PBEsol on HSE06 bands + spin-orbit coupling gives AlAsSiSe (No. 156) an electron mobility at 300 K (mean over directions) of 66.01 cm²/(V s), an electron mobility at 300 K (in the basal plane) of 55.81 cm²/(V s), an electron mobility at 300 K (along c) of 86.40 cm²/(V s), a hole mobility at 300 K (mean over directions) of 164.2 cm²/(V s), a hole mobility at 300 K (in the basal plane) of 54.61 cm²/(V s) and a hole mobility at 300 K (along c) of 383.3 cm²/(V s).
Stillinger-Weber (force field) gives HgZn3S2Se2 (No. 160) (remark: without LO-TO splitting) a top optical phonon of 432 cm-1.
DFT (PBEsol) gives AlIn2N3 (No. 156) (-1.5% uniaxial strain along [0001]) a volume of 13.6 Å³/atom.
PET-OMat-S (machine-learned potential) gives LaNiGe (P4/nmm) a bulk modulus of 67 GPa.
r2SCAN meta-GGA predicts that AgMgSe2O6 (No. 12) has a mean distance from Se to its 3 nearest neighbours of 1.706 Å.
PET-OMat-S (machine-learned potential) gives MnSnBa2O6 (No. 225) (remark: not the ground state) a lowest optical phonon at the zone centre (negative if imaginary) of 120.8 cm⁻¹.
r2SCAN+D3(BJ)-ATM gives Rh2PdZn3 (P4/mmm) (-0.5% biaxial strain in the (100) plane) a density of states within about 0.2 eV of the Fermi level of 0.359 states/eV per atom, an energy relative to the unstrained cell of 0.456 meV/atom and a mean in-plane stress, positive in tension of -1.084 GPa.
DFT (PBEsol) gives RhTiLiSi (No. 216) (remark: doubtful) a hole mass (harmonic mean over directions) of 1.110 m_e.
r2SCAN meta-GGA gives Zn2PBr (I-42d) (-1% uniaxial strain along [001]) (remark: without LO-TO splitting) a top optical phonon of 413 cm-1.
r2SCAN meta-GGA predicts that La6Sb3Se2S (No. 12) (+1.5% uniaxial strain along [010]) has a longest distance from La to its first shell of neighbours of 3.214 Å and a mean transverse strain of -0.150 %.
PET-OMat-S+D3(BJ) (machine-learned potential) gives CaKI2Br (No. 63) a shear modulus (Hill average) of 9.46 GPa, a Young's modulus (Hill average) of 24.30 GPa, a highest zone-centre vibration of the computed cell of 203.1 cm⁻¹, an energy of mixing from KCaBr3 and KCaI3 in the Cmcm structure of -4.064 meV/atom, a Poisson's ratio (Hill average) of 0.284 and a longitudinal speed of sound in a polycrystal of 2.889 km/s.
DFT (PBEsol) gives Ag5Co (P4/mmm) a volume of 15.7 Å³/atom.
DFT (PBEsol) predicts that InCu2Ta (No. 225) has a computed band gap of 0.00 eV.
vdW-DF3-opt2 gives Zn2Sn2AsBiSb2 (C2) a density of states within about 0.4 eV of the Fermi level of 0.093 states/eV per atom.
WC gives CuLaSb (No. 194) a density of states within about 0.2 eV of the Fermi level of 0.849 states/eV per atom.
HSE06 hybrid DFT predicts that W2NbHfC4 (No. 65) (remark: doubtful: it includes the strain energy of another functional's geometry) has an energy of formation of -0.30 eV/atom.
r2SCAN meta-GGA gives WNb (No. 227) a bulk modulus of 246 GPa.
optPBE-vdW predicts that Ba2Ag6SnPb (Amm2) has a computed band gap of 0.00 eV.
r2SCAN meta-GGA gives Ta4BN (No. 119) a resistivity times mean free path, ρλ (along c) of 29.87 10⁻¹⁶ Ω m².
r2SCAN meta-GGA gives ZnCuV4 (No. 123) an energy of formation of -0.01 eV/atom.
PET-OMat-S (machine-learned potential) gives AlV2C (No. 166) a bulk modulus of 152 GPa. When AlV2C (MAX 211) is measured, the bulk modulus is 201 GPa (anvil cell compression).
HSE06 hybrid DFT predicts that CsPSSe2 (No. 71) (+1.6% uniaxial strain along [100], other dimensions held) has a computed band gap of 2.45 eV.
SevenNet-0 (machine-learned potential) predicts that PdO2F (No. 20) (remark: without LO-TO splitting) has a top optical phonon of 926 cm-1.
MACE-MPA-0+D3(BJ) (machine-learned potential) predicts that AlCdAsS (No. 160) has an energy of formation of -0.57 eV/atom.
r2SCAN+SOC gives Ba2FrF5 (No. 139) (remark: doubtful) a hole mass (harmonic mean over directions) of 1.538 m_e.
rVV10 gives CdI2-type SiS2 (P-3m1) (+1.5% biaxial strain in the (0001) plane) a volume of 19.1 Å³/atom. Experimentally, unstrained SiS2 (I-42d) has a volume of 21.34 Å³/atom (diffraction).
r2SCAN meta-GGA predicts that Mg2CdZnO4 (P4mm) (-4.5% biaxial strain in the (001) plane) has a strain normal to the (001) plane of 11.23 %.
HSEsol+SOC predicts that Zn4Cd3Se7 (No. 160) has a volume of 24.6 Å³/atom.
r2SCAN meta-GGA predicts that BiZn3Ca3Sb2H3 (No. 146) has a static permittivity of 22.2.
DFT (PBEsol) gives Zn2AuLaGe (No. 42) a volume of 19.6 Å³/atom.
optPBE-vdW predicts that MgAl2Te4 (P4/nbm) has a lowest optical phonon at the zone centre (negative if imaginary) of -96.53 cm⁻¹.
HSE06 hybrid DFT predicts that AgCo3Ru2 (No. 123) (remark: doubtful: it relaxed to a cell whose proportions differ from the given one's by over 8%) has an elastic constant C13 of 125.6 GPa, an elastic constant C33 of 190.1 GPa, an elastic constant C44 of 69.13 GPa, a largest spin moment on one atom of 2.277 μB, a Poisson's ratio (Hill average) of 0.320 and a longitudinal speed of sound in a polycrystal of 4.919 km/s.